{"compound": "rock-salt LiCl", "space_group": "Fm-3m", "method": "RPBE", "remark": "doubtful", "hole mass (harmonic mean over directions) [m_e]": 1.230}
{"compound": "trigonal Li3Au5", "space_group": "P3m1, No. 156", "method": "PBEsol", "density of states within about 0.2 eV of the Fermi level [states/eV per atom]": 0.328}
{"compound": "monoclinic Au3Cu5O4", "space_group": "C2, No. 5", "method": "mBJ", "mean electron effective mass [m_e]": 1.11}
{"compound": "tetragonal DyCeFe2Si2", "space_group": "P4mm, No. 99", "method": "PET-OMat-S (machine-learned potential)", "bulk modulus [GPa]": 91}
{"compound": "KI", "system": "free-standing 2D crystal, on the lattice of TlI", "method": "LDA", "lowest optical phonon at the zone centre (negative if imaginary) [cm⁻¹]": 24.95}
{"compound": "monoclinic Y2TiSiO7", "space_group": "Cm, No. 8", "method": "r2SCAN", "volume [Å³/atom]": 14}
{"compound": "α-LaC2", "method": "PBEsol", "remark": "without LO-TO splitting", "highest zone-center phonon frequency [cm-1]": 1657}
{"compound": "CaLaAlO4", "space_group": "I4mm", "method": "SevenNet-0 (machine-learned potential)", "formation energy [eV/atom]": -3.2}
{"compound": "Ag2SiTeO6", "space_group": "R3", "method": "LDA", "lattice constant a [Å]": 4.967, "lattice constant c [Å]": 16.59, "density [g/cm³]": 6.569, "mean distance to the nearest neighbour [Å]": 1.915, "shortest distance from Si to its first shell of neighbours [Å]": 1.784, "longest distance from Si to its first shell of neighbours [Å]": 1.812}
{"compound": "tetragonal HfO2", "method": "vdW-DF-cx", "volume [Å³/atom]": 11, "experiment": "HfO2 (P21/c): volume = 11.53 Å³/atom (diffraction)"}
{"compound": "rhombohedral ordered MgSn0.5Ge0.5O3", "space_group": "R3, No. 146", "method": "rigid-ion Morse (force field)", "volume [Å³/atom]": 10}
{"compound": "orthorhombic RuIr2Ni3Si3", "space_group": "Amm2, No. 38", "method": "SevenNet-l3i5 (machine-learned potential)", "remark": "without LO-TO splitting", "highest zone-center phonon frequency [cm-1]": 416}
{"compound": "tetragonal ordered Sr0.5Ca0.5HfO3", "space_group": "I-42m, No. 121", "system": "-2.4% biaxial strain in the (001) plane", "method": "r2SCAN", "remark": "doubtful", "hole mass (harmonic mean over directions) [m_e]": 0.844}
{"compound": "Mg3S2Te", "space_group": "P3m1", "method": "PET-OMAD-S (machine-learned potential)", "shear modulus (Hill average) [GPa]": 15.00, "Young's modulus (Hill average) [GPa]": 40.65, "elastic constant C11 [GPa]": 71.29, "elastic constant C12 [GPa]": 37.23, "elastic constant C13 [GPa]": 31.18, "elastic constant C33 [GPa]": 78.39}
{"compound": "monoclinic Ge2GaSb3Te4Se4", "space_group": "Cm, No. 8", "method": "PET-OMAD-S (machine-learned potential)", "formation energy [eV/atom]": -0.1}
{"compound": "trigonal AgAlTe2", "space_group": "P-3m1, No. 164", "system": "+3% biaxial strain in the (0001) plane", "method": "PET-OMat-S (machine-learned potential)", "energy relative to the unstrained cell [meV/atom]": 9.939, "mean in-plane stress, positive in tension [GPa]": 2.107}